First-principles data

r2SCAN predicts that cesium thallium fluoride (Cs2TlF6) (space group Fm-3m) has a shear modulus μ of 4 GPa and an E-modulus of 11 GPa.
r2SCAN gives Sc3MgC4 (space group Immm) a shear modulus μ of 115 GPa and an E-modulus of 273 GPa.
r2SCAN predicts that intermetallic NdPtIn (space group P-62m) has a shear modulus μ of 34 GPa and an E-modulus of 91 GPa.
r2SCAN predicts that samarium platinum germanide (Sm2PtGe2) (space group C2/m) has a shear modulus μ of 53 GPa and an E-modulus of 133 GPa.
r2SCAN gives paraelectric LiNbO3 (space group R-3c) a shear modulus μ of 103 GPa and an E-modulus of 253 GPa. Experimentally, LiNbO3 (R3c) has a Young's modulus of 170 GPa. Experimentally, LiNbO3 (trigonal, R3c) has a shear modulus of 66.86 GPa (single crystal, 298 K, Hill average of single-crystal constants, adiabatic, ultrasonic pulse).
r2SCAN predicts that ordered Hf0.5Ti0.5Ru (space group P4/mmm) has a shear modulus μ of 109 GPa and an E-modulus of 280 GPa.
r2SCAN gives zirconium titanium germanide (Zr2Ti3Ge4) (space group P2_1/c) a shear modulus μ of 93.1 GPa and an E-modulus of 229 GPa.
r²SCAN+rVV10 predicts that wurtzite mercuric selenide has a shear modulus μ of 12 GPa and an E-modulus of 34 GPa. In the lab, HgSe (F-43m) shows a shear modulus of 14.8 GPa (isotropic average of measured elastic constants).
r²SCAN+rVV10 gives ZnSO4·H2O (space group C2/c) a shear modulus μ of 26 GPa and an E-modulus of 69 GPa.
r²SCAN+rVV10 gives BaAg2GeTe4 (space group I222) a shear modulus μ of 12 GPa and an E-modulus of 33 GPa.
r2SCAN gives intermetallic Fe13Zn3 (space group Pm-3m) a shear modulus μ of 70 GPa and an E-modulus of 185 GPa.
r²SCAN+U gives cobalt manganese vanadium oxide (CoMnV4O12) (space group C2) a shear modulus μ of 30 GPa and an E-modulus of 78 GPa.